We ran LDA on RuSi (space group P213) (on the lattice of CoSi) and found that its computed electronic band gap is 0.2 eV.
We ran PBE+D3(BJ) on monoclinic Hf2Br3Cl3 (space group #8) (-2% biaxial strain in the (001) plane) and found that its a-axis length is 5.916 Å, its b lattice parameter is 10.70 Å, its unit cell dimension c is 6.431 Å, its volumetric mass density is 5.734 g/cc, its ⟨d_NN⟩ is 2.530 Å and its shortest bond length from Cl to its first coordination sphere is 2.457 Å.
When tetragonal BaCrSb2 (space group #139) is calculated with MACE-MPA-0 (machine-learned potential), the volume is 31 Å³ per atom.
When tetragonal MnI2 (manganous iodide) (space group #123) is calculated with PBE+D3(BJ) (remark: not the ground state; doubtful), the unit cell dimension c is 4.255 Å.
When Pd2Si (P-62m) at ambient pressure is measured, the volume is 13.94 Å³/atom (diffraction). We ran r²SCAN on Fe2P-type dipalladium silicide (at 5 GPa) and found that its volume is 14 Å³ per atom.
When trigonal CdZnS2 (space group #156) is calculated with B3LYP, the computed electronic band gap is 2.7 eV.
When trigonal La2MgIn9 (space group #164) (+3% biaxial strain in the (0001) plane, other dimensions held) is calculated with r²SCAN, the ⟨d_NN⟩ is 3.318 Å, the shortest bond length from La to its first coordination sphere is 3.423 Å and the maximum distance from La to its first-shell neighbors is 3.461 Å.
We ran PET-OMat-S (machine-learned potential) on Ni8GeSi3 (space group Pm) and found that its heat of formation is -0.5 eV/atom.